Calculations on β-diplatinum silicide (+4.5% shear strain between [1-100] and [0001]) with r²SCAN yield a mean nearest-neighbour distance of 2.413 Å, a shortest Pt–neighbor distance in the first coordination shell of 2.365 Å and a distance from platinum to the furthest atom in its first coordination sphere of 2.924 Å.
Calculations on FeSi in Pm-3m (+1.5% biaxial strain in the (111) plane) with LDA (remark: doubtful: the k-mesh, or the interpolation on it, may be too coarse) yield an average DOS within approximately ±0.2 eV of the Fermi level of 0.332 states/eV per atom and a Fermi velocity averaged over the Fermi surface of 1.632 10⁵ m/s.
With PBEsol+D3, we obtain for ilmenite zinc metastannate (-3% uniaxial strain along [0001], other dimensions held) an electron effective mass of 0.19 m₀.
Calculations on RuCo₂NiAl₄ in P4/mmm, #123 (-2.4% biaxial strain in the (100) plane) with r²SCAN (remark: doubtful) yield a V/N of 11.7 Å3/atom.
Calculations on KBa₂O₆Br in R-3, #148 (on the lattice of KBa2O6I) with r2SCAN50 yield a theoretical minimum direct band gap of 6.952 eV and a median optical transition energy of 14.42 eV.
Calculations on TiCu₂Pt in P4/mmm, #123 with PBEsol yield a formation enthalpy of -0.29 eV/atom.
With PET-MAD-S 1.6+D3(BJ) (machine-learned potential), we obtain for Fr₃HF₂ in P-3m1, #164 a C44 of 11.65 GPa, a Poisson's ratio (Voigt–Reuss–Hill average) of 0.296, a polycrystalline P-wave velocity of 2.347 km s⁻¹, a transverse acoustic velocity v_T in polycrystalline form of 1.264 km s⁻¹ and a Θ_D (elastic) of 135.2 K.
Calculations on Ti₄C₃Pb in R-3m, #166 with GFN1-xTB (tight binding) yield a V/N of 12.2 Å3/atom.
With LDA, we obtain for TiSHCl in R3m, #160 (remark: doubtful: it includes the strain energy of another functional's geometry) a formation enthalpy of -1.34 eV/atom.
With HSE06, we obtain for FeMn₂TiO₆ in R3, #146 a magnetization M of 0.60 μB per atom.
Calculations on ordered Ta₀.₅Nb₀.₅Pd₃ in P-6m2, #187 (-2% biaxial strain in the (11-20) plane) with HSEsol+SOC yield a theoretical electronic band gap of 0.00 eV.
With r2SCAN+D3(BJ)-ATM, we obtain for pentaniobium trisilicide (Nb₅Si₃) in I4/mcm, #140 (at 8 GPa) a V/N of 15.4 Å3/atom. Measurements on Nb5Si3 (I4/mcm) at ambient pressure find a volume of 15.91 Å³/atom (diffraction).
With PBEsol, we obtain for MgCd₂SSe₂ in Cm, #8 a frequency of the lowest Γ-point optical mode (negative values denote imaginary frequencies) of 46.61 cm-1.
Calculations on Sr₄Al₂C in I4₁/amd, #141 with PBEsol yield an average DOS within approximately ±0.4 eV of the Fermi level of 0.911 states/eV per atom.
Calculations on Ag₅Pt₂ in I4/mmm, #139 (on the lattice of Ag5Cu2) with LDA yield an average DOS within approximately ±0.2 eV of the Fermi level of 0.614 states/eV per atom.
Calculations on AgMn2GaTe4 in I-42m with MACE-MPA-0 (machine-learned potential) (remark: not the ground state) yield a C44 of 18.43 GPa, a Poisson's ratio (Voigt–Reuss–Hill average) of 0.348, a polycrystalline P-wave velocity of 3.289 km s⁻¹, a transverse acoustic velocity v_T in polycrystalline form of 1.586 km s⁻¹ and a Θ_D (elastic) of 166.9 K.
With rMGGAC, we obtain for 4Hb-tantalum(IV) sulfide (-1.5% uniaxial strain along [1-100]) an average DOS within approximately ±0.4 eV of the Fermi level of 0.495 states/eV per atom.
With WC, we obtain for LaYSbBi in R3m, #160 (-1% uniaxial strain along [11-20]) an average DOS within approximately ±0.2 eV of the Fermi level of 0.160 states/eV per atom and a Fermi velocity averaged over the Fermi surface of 5.958 10⁵ m/s.
Calculations on Rh₄Ni₃PtGe₄ in P-43m, #215 (at 3 GPa) with r²SCAN yield a V/N of 14.5 Å3/atom.
With LDA, we obtain for TlTeS in P2₁/c, #14 an average DOS within approximately ±0.4 eV of the Fermi level of 0.326 states/eV per atom.
Calculations on C₄H₂₀B₄Cl₂N₂O₆ in P-1, #2 (at 3 GPa) with r2SCAN+D3(BJ) yield a modulus of rigidity (Hill average) of 9.65 GPa, an E_VRH of 26.38 GPa and a Poisson's ratio (Voigt–Reuss–Hill average) of 0.367.
With LDA+SOC, we obtain for Nb₄GaC₂P in P-6m2, #187 (at 1.5 GPa) an average DOS within approximately ±0.2 eV of the Fermi level of 0.374 states/eV per atom.
Calculations on C₂H₆P₁₀S₂ in P-1, #2 with PBEsol+D3(BJ) yield a V/N of 13.5 Å3/atom.
With r²SCAN, we obtain for In₄Ga₂P₃As₃ in P3m1, #156 an a-axis lattice constant of 4.142 Å, a cell parameter along the c axis of 20.35 Å, a mass density of 5.032 g/cm³ and a mean nearest-neighbour distance of 2.488 Å.